digallium pentatelluride (space group I4/m, no. 87) by PET-OMAD-S (machine-learned potential) => ΔHf -0.22 eV/atom
CaNiAg intermetallic (space group Imma, no. 74) by DFT (PBEsol) => ρ(300 K) 15.3 micro-ohm cm
LiScPtSn (space group F-43m) by DFT-LDA => computed minimum direct band gap 1.502 eV
Zn₂HgGe₃As₆ (space group C2, no. 5) by r2SCAN meta-GGA => average Hg-site bond length (4 nearest neighbors) 2.586 angstrom
Zr₆IrPd intermetallic (space group I4/mmm, no. 139) by PET-OMat-S (machine-learned potential) => lowest optical-branch frequency at the BZ center (negative for an imaginary mode) 59.94 cm⁻¹
lead germanide PbGe (space group Imm2, no. 44) by SevenNet-l3i5 (machine-learned potential) => V/N 33.5 Å^3/atom
MnFeIn2 (space group Fm-3m) by r2SCAN meta-GGA => density of states within about 0.2 eV of the Fermi energy 0.495 states/eV per atom, average band velocity magnitude at EF 5.557 10⁵ m/s, spin polarization around the Fermi energy -52.94 %, maximum local spin moment 3.855 Bohr magnetons
HfMo₄ intermetallic (space group R-3m, no. 166) by DFT (PBEsol) => C33 330.0 GPa, C44 116.2 GPa, Poisson's ratio (Voigt–Reuss–Hill average) 0.319, longitudinal sound velocity vl (polycrystalline) 5.610 km/s, transverse acoustic velocity vT in polycrystalline form 2.890 km/s, Debye temperature derived from elastic moduli 381.2 K
Ni₃Sn intermetallic (space group P6₃/mmc, no. 194), +2.4% strain along the [1-100] axis, no transverse cell relaxation by HSEsol+SOC => computed E_gap 0.00 eV [lab value: unstrained Ni3Sn (P63/mmc): band gap 0 eV (a metal, no gap)]
Mg2SeTe (space group I-42d), +2.4% biaxial strain in the (001) plane by DFT (PBEsol) => V/N 29.9 Å^3/atom
PtAl₅ intermetallic (space group P-3m1, no. 164), constrained to the NiAl₅ lattice by OFR2 => computed E_gap 0.00 eV
calcium manganese iodide Ca₂MnI₆ (space group P-31m, no. 162) by r2SCAN+rVV10 => maximum local spin moment 4.656 Bohr magnetons
SrCuTeF (space group P4/nmm, no. 129), -2.4% [100] uniaxial strain by r2SCAN+SOC => E_strained − E_unstrained 3.374 meV atom⁻¹, uniaxial stress (+ tensile, − compressive) -2.188 GPa
Be2Zn2Se3Te (space group R3m) by mTASK => hole conductivity effective mass (directional harmonic mean) 0.332 m_0
Cd₃S₂Se (space group Imm2, no. 44) by r2SCAN meta-GGA => computed minimum direct band gap 1.305 eV
Ti2Ir2BiSb (space group P-4m2), on the lattice of Hf2Ir2BiSb by DFT-LDA => lowest optical-branch frequency at the BZ center (negative for an imaginary mode) 64.48 cm⁻¹
Ta₄ZrRh intermetallic (space group P4/mmm, no. 123) by r2SCAN meta-GGA => V/N 18.0 Å^3/atom
ordered In₃Se₁.₅S₀.₅ (space group Pm, no. 6) by PET-OMAD-S (machine-learned potential) => V/N 25.2 Å^3/atom
indium hafnium nitride In₂HfN₃ (space group P-3m1, no. 164) by PET-OMat-S (machine-learned potential) => lowest optical-branch frequency at the BZ center (negative for an imaginary mode) -268.5 cm⁻¹
Cu2GaAl (space group C2/m) by HSE06 hybrid DFT => transverse acoustic velocity vT in polycrystalline form 1.702 km/s, Debye temperature derived from elastic moduli 239.1 K
ordered CaSe₀.₂₅Te₀.₇₅ (space group Cmmm, no. 65) by DFT (PBEsol) => V/N 29.8 Å^3/atom
titanium gold nitride Ti₃AuN (space group P6₃/mmc, no. 194) by PET-OMat-S (machine-learned potential) => V/N 14.2 Å^3/atom
lanthanum ruthenium iridium boride LaRuIrB₂ (space group I-4m2, no. 119) by r2SCAN meta-GGA => ρ(300 K) 27.0 micro-ohm cm
Rh₃NiAl₄ intermetallic (space group P4/mmm, no. 123) by r2SCAN meta-GGA => density of states within about 0.2 eV of the Fermi energy 0.363 states/eV per atom